In3GaAl2P6 (P3m1, trigonal), neutral V_In (site 1 of 3), 36-atom supercell; PBEsol (remark: doubtful); net spin moment of the cell 0.178 μB; largest spin moment on one atom 0.015 μB
Ge4Si (I-4m2, tetragonal); PBEsol; calculated widest gap near the Fermi level 0.289 eV; calculated gap between filled and empty levels 0.289 eV [expt.: Ge0.8Si0.2 (alloy, Fd-3m): band gap 0.86 eV (single crystal)]
Ti2SSe3 (P3m1), Ta substituting for Ti (next to 6 Se), 1 in 8; PBE (remark: doubtful); density of states within about 0.4 eV of the Fermi level 0.460 states/eV per atom
ThCd2(11-20) surface (P6/mmm, hexagonal), 10.0 Å thick film; r2SCAN; mean distance to the nearest neighbour 3.067 Å; distance between the film's outermost nuclei 7.947 Å; shortest distance between two atoms 2.855 Å
wurtzite zinc selenide(10-10) surface, 6.9 Å thick film; PBEsol; electron affinity 3.83 eV [expt.: ZnSe (F-43m): electron affinity 3.9 eV]
Co2GeSi(100) surface (P2_1, monoclinic), 13.5 Å thick film; PBEsol; mean distance to the nearest neighbour 2.315 Å; distance between the film's outermost nuclei 12.13 Å; shortest distance between two atoms 2.261 Å
Ba2AgO6I (Fm-3m, cubic), Te_I, 1 out of 4; PBEsol (remark: doubtful); net spin moment of the cell 0.248 μB; largest spin moment on one atom 0.068 μB
NiAl2 (I4/mmm, tetragonal), Ge_Al, 1 out of 18; PBEsol; lattice constant a 3.143 Å; lattice constant c 8.025 Å; mean distance from the doped site to its 10 nearest neighbours 2.639 Å; change in volume per atom 0.627 %
L12 PdAu3 (Pm-3m); r2SCAN (remark: doubtful); density of states within about 0.4 eV of the Fermi level 0.305 states/eV per atom
GeSi3O8 (Pmmm, orthorhombic); PBEsol; lattice constant a 2.734 Å; lattice constant b 6.004 Å; lattice constant c 6.032 Å
lonsdaleite-type tin(0001) surface, H-terminated 11.4 Å slab; r2SCAN; electron affinity 4.41 eV
Al3InN4 (Pm-3m, cubic), neutral O_i, pure-element reservoirs, 32-atom supercell; PBE+D3(BJ) (remark: doubtful: it includes the strain energy of another functional's geometry); defect formation energy 0.04 eV
rhombohedral bismuth(0001) surface (R-3m, rhombohedral), 3.8 Å thick film; LDA; electron affinity 4.47 eV
strontium titanate (P4mm, tetragonal), neutral V_Sr, 40-atom supercell; PBE; mean outward shift of the defect site's first shell of neighbours 0.080 Å; largest shift of a host atom 0.099 Å
PdAg2, film, in (001) orientation,, ~9 Å slab cut parallel to {110} of the cubic parent structure, with Li occupying the outermost Ag sites; PBE; density of states at the Fermi level 0.255 states/eV per atom
W2Mo(110) surface (Cmme, orthorhombic), 6.4 Å thick film; r2SCAN; density of states within about 0.2 eV of the Fermi level 0.884 states/eV per atom
MgZn2Te3 (P-4m2, tetragonal), neutral V_Zn (site 1 of 2), 24-atom supercell; PBEsol (remark: doubtful); net spin moment of the cell 0.151 μB; largest spin moment on one atom 0.037 μB
molybdenum (Im-3m, cubic); WC; density of states within about 0.2 eV of the Fermi level 0.634 states/eV per atom; mean Fermi velocity 7.746 10⁵ m/s
tetratantalum hafnium pentacarbide(100) surface (C2/m, monoclinic), 18.3 Å thick film; PBE; work function 4.45 eV
AlBN2 (Pm, monoclinic), neutral V_Al, pure-element reservoirs, 32-atom supercell; PBEsol; defect formation energy 5.52 eV
zirconium titanate(100) surface (Pmn2_1, orthorhombic), 5.8 Å thick film; PBEsol; surface energy 0.37 J/m²
Ba2SrO3 (P-3m1), La substituting for Ba, 12.5% La; LAK (remark: doubtful); net spin moment of the cell 0.019 μB; largest spin moment on one atom 0.002 μB
zinc-blende boron nitride; GLLB-SC; calculated smallest direct gap 11.29 eV [expt.: BN (hexagonal (layered), P63/mmc): smallest direct gap 6.42 eV (film, 300 K, photocurrent excitation spectroscopy)]
In3As2Sb(100) surface (Imm2, orthorhombic), 6.7 Å thick film; PET-OMAD-S (machine-learned potential); surface energy 0.49 J/m²
aluminum arsenide, film, in (10-10) orientation,, ca. 14 Å thick; r2SCAN+rVV10; calculated smallest direct gap 2.035 eV
MnPtFe6 (P4/mmm, tetragonal); PBEsol (remark: doubtful); lattice constant a 3.535 Å; lattice constant c 7.114 Å
Ga2AlSb3 (P3m1), (11-20) surface, 6.6 Å film; LDA; ionization potential 4.80 eV
Hf3P2 (Pnma, orthorhombic); PBEsol; density of states within about 0.4 eV of the Fermi level 0.442 states/eV per atom
strontium nickel tungstate (I4/m, tetragonal), F_O (6-fold site), 1 out of 18; PBEsol; lattice constant a 5.502 Å; lattice constant c 8.083 Å; mean distance from the doped site to its 2 nearest neighbours 2.188 Å; change in volume per atom 1.579 %
antimony telluride (R-3m, rhombohedral), 2D form, 1-layer slab; LDA; electron affinity 4.44 eV
titanium dioxide-B(001) surface, 12.5 Å thick film; r2SCAN; surface energy 0.63 J/m² [expt.: TiO2 (rutile, P42/mnm): mean surface energy 2.2 J/m² (calorimetry)]
Cs4H4Se3SO16 (P1, triclinic); PBE; volume 19.1 Å³ per atom